AuAgRb₂Cs₂P₂ [No. 5]; PET-OMat-S+D3(BJ) (machine-learned potential); V/N 32.2 Å³/atom
HfGaF5 [C2/c], Ta substituting for Hf, 1 in 4; HSE06 (remark: doubtful); calculated largest Eg near the Fermi energy 2.677 eV
WTiN₂ [No. 156], neutral N vacancy (next to 4 Ti), supercell of 32 atoms; r2SCAN; mean outward NN displacement Δr around the defect 0.012 Å; greatest distance moved by any host atom 0.404 Å
MoYRa₂O₆ [No. 225]; HSE06; DOS within ~0.4 eV of EF 0.357 states/eV per atom
Si₅GeC₂Sn₂ [No. 8]; r2SCAN; mean Ge–neighbor distance (4 nearest neighbors) 2.433 Å; mean C–neighbor distance (4 nearest neighbors) 2.115 Å
GeBi4Te7 [P-3m1], Ni substituting for Bi (site 2 of 2), 1 in 12; HISS (remark: doubtful: the moment doesn't fit the electron count, so bands are partly filled on this k-mesh); calculated largest Eg near the Fermi energy 1.095 eV; calculated HOMO-LUMO energy gap ΔEHL 0.000 eV; total magnetization of the cell 2.5 Bohr magnetons; largest single-site spin moment (m_max) 1.451 Bohr magnetons [experiment: undoped GeBi4Te7 (P-3m1): band gap = 0.22 eV (0 K, intrinsic conductivity against temperature)]
Nb₂PdSe₆ [No. 12], neutral Se vacancy (site 2 of 3), supercell of 27 atoms; HSE06; DOS within ~0.4 eV of EF 0.163 states/eV per atom
ZrRh5Si [P4/mmm], Pd substituting for Rh (11-fold site), 1 in 20; r2SCAN; energy of substitution -0.11 eV
Zn₃Ta(0001) surface [No. 194], t_film = 20.0 Å; r2SCAN; average nearest-neighbour interatomic distance 2.674 Å; z_max − z_min of the slab's atomic positions 18.58 Å; shortest interatomic contact 2.583 Å
ordered Fe₃Si₀.₇₅Ge₀.₂₅ [No. 221]; PBEsol+DMFT; maximum long-time d-shell magnetic moment in the paramagnetic phase 2.328 Bohr magnetons; instantaneous d-shell moment (maximum over sites) 2.595 Bohr magnetons
Sr2Bi2O5 [P21/m], Ge substituting for Bi (site 2 of 2), 1 in 8; PBE0; calculated largest Eg near the Fermi energy 2.464 eV; calculated HOMO-LUMO energy gap ΔEHL 2.464 eV; total magnetization of the cell 1 Bohr magnetons; largest single-site spin moment (m_max) 0.121 Bohr magnetons
NbMoIr4Al2 [P4/mmm]; PET-MAD-S 1.6 (machine-learned potential); V/N 14.5 Å³/atom